| formula | space group | case | functional | result | measured |
|---|---|---|---|---|---|
| InAlO3 | R-3 | - | TASK | computed direct band gap 4.500 eV | - |
| CdScAlSe3Te | P1, no. 1 | - | evGW0@r2SCAN | computed direct band gap 3.394 eV | - |
| tetragonal SiS2 | I-42d, no. 122 | +0.8% biaxial strain in the (001) plane | GW (G0W0@r2SCAN) | computed direct band gap 4.894 eV | - |
| ordered Ge2.5Si0.5N4 | R-3m, no. 166 | - | HSE | computed direct band gap 3.492 eV | - |
| Sr2Ca2As2S | I4/mmm, no. 139 | - | r2SCAN-L | computed direct band gap 1.225 eV | - |
| Ba4S3O | C2/m | - | r²SCAN | computed direct band gap 2.497 eV | - |
| inverse perovskite Ca3SnO | - | +1.5% biaxial strain in the (111) plane | HSE | computed direct band gap 0.421 eV; strain energy per atom 4.519 meV/atom; direction-averaged in-plane stress σip (positive for tension) 2.084 GPa | - |
| SrBi2O6 | P-31m | at 12 GPa | HSE | computed direct band gap 3.186 eV | - |
| Ga2Te5 | I4/m, no. 87 | +1.2% shear strain between [001] and [110] | DD-PBE0+SOC | computed direct band gap 1.387 eV | Ga2Te5 (I4/m): smallest direct gap 1.36 eV (film, optical absorption corrected for scattering) |
| BaSr3Mg2As4 | Cm | - | sX-LDA | computed direct band gap 1.271 eV | - |
| ordered Si0.5Ge0.5 | Imm2, no. 44 | -0.8% biaxial strain in the (001) plane | HSE | computed direct band gap 1.006 eV; strain energy per atom 1.677 meV/atom; direction-averaged in-plane stress σip (positive for tension) -1.357 GPa | - |
| Mg2CdZnSe4 | P-42m, no. 111 | - | MGGAC | computed direct band gap 3.025 eV | - |